Calculated properties

Q: What does HSE06 hybrid DFT give for Mg₃La (#194)?
A: The density of states N(E) averaged over approximately EF ± 0.2 eV is 0.745 states/eV per atom.

Q: What does HSE06 hybrid DFT give for Ta4AlSi (P4/mcc)?
A: The density of states N(E) averaged over approximately EF ± 0.4 eV is 0.444 states/eV per atom.

Q: What does DFT (PBEsol) give for 3R-AgNiO2 (R-3m) (remark: doubtful: it relaxed to a cell whose proportions differ from the given one's by over 8%)?
A: The average volume per atom is 11.1 Å³ per atom.
Experimentally, it has a volume of 11.45 Å³/atom (diffraction).

Q: What does HSE06 hybrid DFT give for a neutral Al vacancy (site 4 of 5) in Ti4CuAl5 (P3m1) (40-atom cell, from the pure elements) (remark: doubtful: it includes the strain energy of another functional's geometry)?
A: The ΔEf is 2.25 eV.